DFT results

r2SCAN meta-GGA run on CrIr(110) surface (P4/mmm), film thickness 5.6 Å (remark: doubtful: the run may have ended in a false, metastable or unconverged electronic or spin state) finished: spin polarization near E_F = 30.89 %, largest single-site spin moment (m_max) = 3.247 μB
MACE-MPA-0 (machine-learned potential) run on MnPdNi4 (F-43m), neutral nitrogen interstitial (N_i), supercell size: 24 atoms, reference: pure elements finished: defect formation enthalpy ΔH_f = 0.79 eV
HSE06 hybrid DFT run on KNaMg2P2 (P4mm), tellurium atom occupying a phosphorus lattice site (Te_P) (site 2 of 2), 1 out of 8 (remark: doubtful: the cells may be in different spin or electronic states, so their differences needn't come from the stated change) finished: computed largest eigenvalue gap in the neighborhood of the Fermi level = 1.862 eV
GGA-PBEsol run on Na2LaYSe4 (P2/m), antimony atom occupying a selenium lattice site (Sb_Se) (next to 1 La, 3 Na and 2 Y), 1 out of 16 finished: net spin magnetisation per cell = 0.903 μB, largest single-site spin moment (m_max) = 0.381 μB
OFR2 run on TaPt4 (I4/m) finished: DOS within ~0.2 eV of E_F = 1.036 states/eV per atom
r2SCAN+rVV10 run on Tl3CoCl5 (I4/mcm), neutral thallium self-interstitial (Tl_i), supercell size: 36 atoms, reference: pure elements (remark: doubtful: it includes the strain energy of another functional's geometry) finished: defect formation enthalpy ΔH_f = 0.79 eV
optB88-vdW run on CaZnIn5 (P4/mmm), lead atom occupying an indium lattice site (Pb_In) (12-fold site), 1 out of 20 finished: DOS within ~0.4 eV of E_F = 0.419 states/eV per atom
GGA-PBEsol run on Ag2ZnSiO4 (I-4) (remark: doubtful) finished: mean electronic dielectric constant ε_∞ = 4.982, directionally averaged long-wavelength refractive index = 2.232
GGA-PBEsol run on Y5HfP6 (C2/m) (remark: without LO-TO splitting) finished: highest Γ-point phonon frequency = 327 1/cm
HSE06 hybrid DFT run on MgSc4RuGa2 (R-3m) finished: DOS within ~0.4 eV of E_F = 0.349 states/eV per atom
HSE06 hybrid DFT run on CdZn5S4Se2 (Pm), bismuth atom occupying a selenium lattice site (Bi_Se) (site 1 of 2), 1 out of 4 finished: computed largest eigenvalue gap in the neighborhood of the Fermi level = 0.802 eV, computed HOMO-LUMO energy gap ΔE_HL = 0.000 eV
r2SCAN meta-GGA run on CuTiGe (Pnma), (010) surface, 3.8 Å film finished: E_surf = 1.68 J/m2
PBEsol+D3(BJ) run on β-potassium tetrahydridoborate(100) surface, film thickness 11.6 Å finished: electron affinity = 0.60 eV
r2SCAN+D3(BJ) run on Al2Te2ClI (P1) finished: hole conductivity effective mass (directional harmonic mean) = 0.643 m_0
r2SCAN meta-GGA run on ScCu4Al (F-43m), neutral scandium on the copper site (Sc_Cu), supercell of 24 atoms finished: avg. 1NN radial relaxation around the defect (+ outward, − inward) = 0.063 Å, maximum host-atom displacement = 0.098 Å
MACE-MPA-0 (machine-learned potential) run on Cs2Hg3Ge2S8 (P-1), neutral hydrogen interstitial (H_i), supercell size: 30 atoms, reference: pure elements (remark: doubtful: it relaxed to a cell whose proportions differ from the given one's by over 8%) finished: defect formation enthalpy ΔH_f = 0.08 eV
vdW-DF2 run on Ta2NbGe2(100) surface (P4/mbm), film thickness 6.8 Å finished: E_surf = 1.58 J/m2
HSE06 hybrid DFT run on Au3GaSn(010) surface (P2_1/m), film thickness 6.3 Å finished: computed electronic band gap = 0.00 eV
r2SCAN+D4 run on zinc monoxide (Pbca) finished: mean atomic volume = 12.3 Å3/atom [measured: ZnO (P63mc): volume 11.90 Å³/atom (293 K, diffraction)]
PET-OMat-S (machine-learned potential) run on FeCo3Ni2 (C2/m) finished: E_form = -0.01 eV atom⁻¹
GGA-PBEsol run on HfMoN (P3m1), neutral nitrogen-site vacancy (V_N), supercell size: 27 atoms, reference: pure elements (remark: doubtful) finished: defect formation enthalpy ΔH_f = 3.13 eV
TM run on Mg3RhAl3Si2 (P31m), neutral magnesium on the aluminum site (Mg_Al), supercell size: 54 atoms, reference: pure elements (remark: doubtful: it includes the strain energy of another functional's geometry) finished: defect formation enthalpy ΔH_f = 0.52 eV
MVS run on Al2C (P-3m1) finished: DOS within ~0.2 eV of E_F = 0.129 states/eV per atom
optB86b-vdW run on Mg2RhNiSb2 (C2/c) finished: DOS within ~0.4 eV of E_F = 0.572 states/eV per atom